{"formula": "CaScCu₂Ge₂", "sg": "P-3m1", "xc": "SevenNet-0 (machine-learned potential)", "atomic volume [Å3/atom]": 18.5}
{"formula": "CaCo₂Ge₂", "sg": "I4/mmm", "xc": "r2SCAN", "atomic volume [Å3/atom]": 15.9}
{"formula": "cubic Laves phase NbCo₂", "case": "+3% equibiaxial strain in (001)", "measured": "unstrained NbCo2 (Fd-3m): volume 12.95 Å³/atom (diffraction)", "xc": "PBEsol", "atomic volume [Å3/atom]": 12.6}
{"formula": "ZrMo2O8", "sg": "Pmn21", "case": "-1% uniaxial strain along [001]", "measured": "unstrained ZrMo2O8 (Pmn21): volume 17.87 Å³/atom (diffraction)", "xc": "PBEsol", "atomic volume [Å3/atom]": 17.9}
{"formula": "VRh", "sg": "P2/m", "case": "-1% equibiaxial strain in (001)", "measured": "unstrained VRh (P4/mmm): volume 13.58 Å³/atom (diffraction)", "xc": "HSE06", "atomic volume [Å3/atom]": 13.1}
{"formula": "CoAgCu₃", "sg": "R3m", "xc": "MACE-MPA-0 (machine-learned potential)", "atomic volume [Å3/atom]": 13.2}
{"formula": "Si₃C", "sg": "P3m1", "xc": "SCAN", "atomic volume [Å3/atom]": 14.7}
{"formula": "MgScPtZn", "sg": "F-43m", "xc": "PET-MAD-S 1.6 (machine-learned potential)", "atomic volume [Å3/atom]": 16.9}
{"formula": "AgZnInSe₃", "sg": "P1", "xc": "HSE06", "atomic volume [Å3/atom]": 26.5}
{"formula": "indium(III) phosphide (InP)", "sg": "P4₂/mnm", "measured": "InP (F-43m): volume 25.41 Å³/atom (diffraction)", "xc": "r2SCAN", "atomic volume [Å3/atom]": 27.1}
{"formula": "Cu2CdGeTe2Se2", "sg": "Fmm2", "xc": "SG4", "atomic volume [Å3/atom]": 25.2}
{"formula": "AgCuIn2S4", "sg": "I-4", "xc": "PBEsol", "atomic volume [Å3/atom]": 22.2}